Calculations on hexagonal platinum tantalum silicide (Pt6Ta2Si) (P-6) with PET-OMAD-S (machine-learned potential) yield a bulk modulus of 236 GPa. With DFT (PBEsol), we obtain for SrCu2N2 (P2/m) a bulk modulus of 92 GPa. Calculations on tetragonal intermetallic CoPtPdNi (P4mm) with EAM (force field) yield a bulk modulus of 196 GPa. Calculations on Fe2CoCu (Pmmm) with EAM (force field) yield a bulk modulus of 132 GPa. Calculations on rhombohedral Zn2HfGeO6 (R3) with DFT (PBEsol) yield a bulk modulus of 212 GPa. With rigid-ion Morse (force field), we obtain for triclinic TiZrSnSiO8 (P-1) a bulk modulus of 252 GPa. Calculations on Sn2SSeTe2 (P3m1) with DFT-LDA yield a bulk modulus of 37 GPa. In the lab, Au (Fm-3m) shows a bulk modulus of 167 GPa (fcc, ultrasonic). Calculations on Au (Fm-3m) with r2SCAN meta-GGA yield a bulk modulus of 155 GPa. Calculations on HgZnSnSe3S (P1) with PET-OMAD-S (machine-learned potential) yield a bulk modulus of 30 GPa. With PET-OMat-S (machine-learned potential), we obtain for monoclinic titanium niobium chromium carbide (TiNb5Cr2C4) (Pm) a bulk modulus of 211 GPa.